Calculated properties

| compound | symmetry | case | method | mean atomic volume [Å3/atom] | measured |
|---|---|---|---|---|---|
| Ba2In2AgAuSe2Te4 | Amm2 | - | GGA-PBEsol | 28.3 | - |
| Y3Al4Ge2 | P-62m | - | AM05 | 19.8 | - |
| Mo2GaC MAX phase | P63/mmc | +2% biaxial strain in the (0001) plane | MACE-MPA-0 (machine-learned potential) | 13.5 | - |
| LaHf2NbO8 | I-4 | - | GGA-PBEsol | 12.2 | - |
| ZnSiAsP | I212121 | - | MS-B86bl | 20.4 | - |
| wurtzite MgTe | P63mc | - | GGA-PBEsol | 33.4 | volume 33.00 Å³/atom (diffraction) |
| NbTi5C6 | P-3m1 | -1.5% uniaxial strain along [0001] | GGA-PBEsol | 10.0 | - |
| IrAgCuGa | F-43m | - | HSE | 14.2 | - |